First-principles data

the Ag₃In(100) surface [I4/mmm] (6.3 Å thin film) was studied in optB88-vdW, where its work function Φ equals 4.19 eV.
A two-dimensional structure of SnZrSe₂S₂ [P2/m] (number of layers: 2) was studied in PBE+D3(BJ), where its work function Φ equals 5.84 eV.
Within PBE, the NbZrCN(11-20) surface [R3m] (9.6 Å thin film) is found to have a work function Φ of 3.26 eV.
the Cu2Sb-type Mn₂As(001) surface (12.6 Å thin film) was studied in PBEsol, where its work function Φ equals 3.65 eV.
Within PBE, a two-dimensional structure of Mo₂W₂Te₃Se₅ (remark: doubtful) is found to have a work function Φ of 4.74 eV.
Within PBEsol, the (10-10) surface of Be2Mn [P63/mmc] (7.1 Å film) (remark: doubtful) is found to have a work function Φ of 4.78 eV.
the Cu3Au-type Pt₃V(111) surface (8.9 Å thin film) was studied in PBEsol, where its work function Φ equals 5.35 eV.
Bromine at the sulfur position (Br_S) in a sheet of WS₂ (1 out of 24) was studied in PBEsol (remark: doubtful), where its work function Φ equals 3.99 eV.
the NiAs-type CrTe(10-10) surface (14.0 Å thin film) was studied in r2SCAN, where its work function Φ equals 4.63 eV.
Within PBEsol, the WTaN₂(11-20) surface [P-6m2] (5.8 Å thin film) is found to have a work function Φ of 4.57 eV.
Within PBE, the (001) surface of In [I4/mmm] (6.5 Å film) is found to have a work function Φ of 4.10 eV. Experimentally, In (I4/mmm) has a work function of 4.09 eV (polycrystal, photoelectric effect).
The (11-20) surface of HfTaC2 [R-3m] (6.4 Å film) was studied in PBE, where its work function Φ equals 3.75 eV.
Within PBE, a two-dimensional structure of Sn₂ZrHfSe₈ (remark: doubtful) is found to have a work function Φ of 5.78 eV.
Within PBEsol, the (101) surface of RuNiSi4 [P4/mmm] (12.7 Å film) is found to have a work function Φ of 5.04 eV.
the Ru₂LaSi₂(100) surface [I4/mmm] (6.3 Å thin film) was studied in PBEsol, where its work function Φ equals 4.15 eV.
Within r2SCAN, the FeSe(11-20) surface [P6₃/mmc] (7.4 Å thin film) (remark: doubtful) is found to have a work function Φ of 4.93 eV. When FeSe (P4/nmm) is measured, the work function is 5.05 eV (on the (001) face, by laser photoemission, on a cleaved crystal).
the Al₂Pt(100) surface [I4/mcm] (6.1 Å thin film) was studied in PBE, where its work function Φ equals 3.81 eV.
Within PBE, the (100) surface of Ti3Nb [I4/mmm] (6.0 Å film) is found to have a work function Φ of 4.00 eV.
Within r2SCAN, the MnSe(001) surface [Fm-3m] (12.8 Å thin film) is found to have a work function Φ of 3.91 eV.
Within PBE, the NiAs-type NiS(10-10) surface (11.9 Å thin film) is found to have a work function Φ of 5.38 eV.
The (10-10) surface of Re2N [P63/mmc] (4.9 Å film) was studied in PBEsol, where its work function Φ equals 4.99 eV.
Within LDA, the (010) surface of MoGeSi [P21/m] (6.8 Å film) is found to have a work function Φ of 4.82 eV.
the NbTiO₄(100) surface [Cmmm] (9.9 Å thin film) was studied in r2SCAN, where its work function Φ equals 4.74 eV.
The (010) surface of Zr2NbMoC4 [C2/m] (4.8 Å film) was studied in r2SCAN, where its work function Φ equals 3.64 eV.
A (001) slab of SnCuAg (~13 Å thick, outermost Sn replaced by Sb) was studied in PBEsol (remark: doubtful), where its work function Φ equals 4.36 eV.
The (010) surface of NbW2Mo3 [Amm2] (6.8 Å film) was studied in PBEsol, where its work function Φ equals 4.49 eV.
the SnCuAg₂(010) surface [P2₁/m] (6.8 Å thin film) was studied in PBE, where its work function Φ equals 4.42 eV.
The (110) surface of TiVSi4 [F222] (8.1 Å film) was studied in PBE, where its work function Φ equals 4.13 eV.
The (010) surface of MnCoP [Pnma] (6.8 Å film) was studied in LDA, where its work function Φ equals 4.55 eV.
Within PBE, the Ga₂NbScSb₂(010) surface [Amm2] (7.9 Å thin film) is found to have a work function Φ of 4.31 eV.
Within vdW-DF-C09, the CrB-type NbB(001) surface [Cmcm] (7.9 Å thin film) is found to have a work function Φ of 3.40 eV. Experiment gives NbB (Cmcm) a work function of 3.61 eV (298 K).
Within PBE, the (001) surface of IrCoSi2 [P21] (9.2 Å film) is found to have a work function Φ of 4.65 eV.